First-principles data

We ran SG4 on C4I2F6Te in C2/c (remark: doubtful: it includes the strain energy of another functional's geometry) and found that its E_form is -0.7 eV/atom. When rock-salt indium mononitride is calculated with rev-vdW-DF2, the bulk modulus K is 160 GPa. When InN (Fm-3m) is measured, the bulk modulus is 170 GPa. We ran DFT-PBEsol on RuPtRhAl in F-43m and found that its volume is 14 Å^3/atom. We ran DFT (r2SCAN) on PdSn3P4 in I-42m and found that its volumetric mass density is 5.056 g/cc, its mean distance to the closest neighbouring atom is 2.420 angstrom, its cell parameter a is 5.772 angstrom, its cell length c is 11.56 angstrom and its ⟨dNN⟩ (Sn site, 4-fold coordination) is 2.560 angstrom. We ran DFT-PBEsol on Cd3Zn5S6Te2 in P3m1 and found that its calculated smallest direct gap is 0.244 eV. When Ta4Ru3Co in I4/mmm is calculated with DFT (r2SCAN), the volume is 16 Å^3/atom. When CaCoNi3O8 in R-3m is calculated with DFT (r2SCAN) (remark: without LO-TO splitting), the highest phonon wavenumber at q = 0 (without LO–TO splitting) is 639 cm^-1. When CoPt3Ni4 in Imm2 (+2% biaxial strain parallel to (100)) is calculated with DFT (r2SCAN), the volume is 13 Å^3/atom.